When trigonal InGa₂Al₃N₆ (No. 156) (-0.75% biaxial strain in the (0001) plane) is calculated with SevenNet-0 (machine-learned potential), the strain energy per atom is 1.550 meV/atom and the mean in-plane stress σ∥ (positive = tensile) is -2.832 GPa.
When tetragonal RuAl₂ (No. 139) (+1.5% biaxial strain in the (100) plane, other dimensions held) is calculated with AM05, the strain energy per atom is 7.662 meV/atom and the mean in-plane stress σ∥ (positive = tensile) is 5.843 GPa.
We ran LDA (VWN) on rhombohedral TlSnBi (No. 160) and found that its electronic density of states near the Fermi level (within about 0.2 eV) is 0.383 states/eV per atom and its average electron speed at the Fermi level is 6.622 10⁵ m/s.
We ran MACE-MPA-0 (machine-learned potential) on cubic BaBiS₃ (No. 221) and found that its G_VRH is 17.15 GPa, its Hill-averaged Young's modulus is 46.18 GPa, its C11 is 105.8 GPa, its C12 is 22.41 GPa, its C44 is 8.53 GPa and its Poisson's ratio (Voigt–Reuss–Hill average) is 0.347.
When trigonal Te (No. 152) (+2.4% uniaxial strain along [0001]) is calculated with DFT-r2SCAN, the calculated direct gap Eg,dir is 0.287 eV. As measured, unstrained Te (P3221) has a band gap of 0.33 eV.
When α-Ta₂C (No. 164) (-1.5% biaxial strain in the (11-20) plane) is calculated with TASK, the calculated energy gap is 0.00 eV. In experiments on unstrained Ta2C (P-3m1), the band gap is 0 eV (a metal, no gap).
We ran DFT-r2SCAN on cubic Cu₄HF₃ (No. 221) and found that its calculated energy gap is 0.40 eV.
When CaLa2HfO6 (P-6m2) is calculated with DFT-r2SCAN, the median energy of optical excitations is 8.684 eV.